Computed values

PBE predicts that B2 AuZn has a volume per atom of 16.1 Å³/atom. In the lab, it shows a volume of 15.58 Å³/atom (diffraction).